With DFT-PBEsol, we obtain for Y2O3 [R-3c] a volume of 14.3 Å³/atom. Experiment gives Y2O3 (Ia-3) a volume of 14.89 Å³/atom (diffraction).